First-principles data

Crystal  Symmetry  System  Method  Remark  Computed energy band gap [eV]  measured
SnPt$_{3}$S$_{4}$Se$_{4}$  P2/m  -  r²SCAN  -  0.31  -
Al4PAs3  Cm  on the lattice of Ga4PAs3  HSE  -  2.40  -
HfTiS4  P-3m1  +1.2% uniaxial strain along [0001]  DFT-LDA  doubtful: the gap is so narrow that the bands may be crossed or inverted  0.09  -
Y2Al3BN6  P3m1  on the lattice of Sc2Al3BN6  vdW-DF2  -  1.74  -
tin platinum sulfide SnPtS$_{4}$  C2/m  ε_[001] = +1.5%, uniaxial  rev-vdW-DF2  -  0.89  -
stishovite (silica)  P4$_{2}$/mnm  -  GW (G0W0@LDA)  -  7.66  optical gap 8.75 eV (single crystal, 290 K, optical absorption threshold)
NiPdOSe  Cm  -  r²SCAN  -  0.00  -
ordered LiTa$_{0.5}$Nb$_{0.5}$O$_{3}$  R3  -  HSE06@PBE  -  5.46  -
FeTeS  P2$_{1}$/c  -  GGA-PBE  -  0.00  -
Cd3ZnO4  P-43m  -  r²SCAN+D3(BJ)  -  0.17  Cd3ZnO4 (alloy, Fm-3m): optical gap 2.8 eV
ordered Ga$_{0.5}$Al$_{0.5}$As  Pmn2$_{1}$  -  GGA-PBE  -  0.94  -
Sr2SnTiO6  P4/mmm  -  GGA-PBE  -  1.99  -
Al$_{2}$O$_{3}$ (alumina)  R3m  -  GW (G0W0@PBE)  -  6.59  Al2O3 (phase not stated): band gap 8.86 eV (perpendicular)
TiO$_{2}$ (titanium dioxide)  Fd-3m  -2.25% (110) biaxial strain  GFN1-xTB (tight binding)  -  3.17  unstrained TiO2 (anatase, I41/amd): band gap 3.2 eV (bulk value)
chromium tungsten hafnium nitride Cr$_{2}$WHfN$_{4}$  P3m1  (0001) plane strained biaxially by -3%, remaining dimensions unchanged  r²SCAN  doubtful  0.00  -
Al$_{5}$N$_{3}$As$_{2}$  I-4m2  -  GGA-PBEsol  -  0.00  -
ZrSnSSe3  P3m1  -  DFT-LDA  -  0.26  -
tetragonal LLTO (LiLaTi$_{2}$O$_{6}$)  -  -  GGA-PBEsol  -  1.98  -
ZrPCl  P-4m2  at 1 GPa  GW (G0W0@PBE)  -  1.01  -
Cs$_{2}$BiSbO$_{4}$  C2  C2 chemical order, 33% hetero-pairs  HSE06@PBE  -  3.21  -
mercury bismuth bromide Hg$_{2}$BiBr  R-3m  -  LDA (VWN)+SOC  -  0.00  -
Ga4TeSeS2  P3m1  -  DFT-LDA  -  0.19  -
AlGeSiO6  P2  -1.6% biaxial strain in the (001) plane  GGA-PBEsol  -  0.00  -
In$_{3}$PAsSb  Imm2  (100) plane strained biaxially by +1.5%, remaining dimensions unchanged  GGA-PBE  -  0.00  -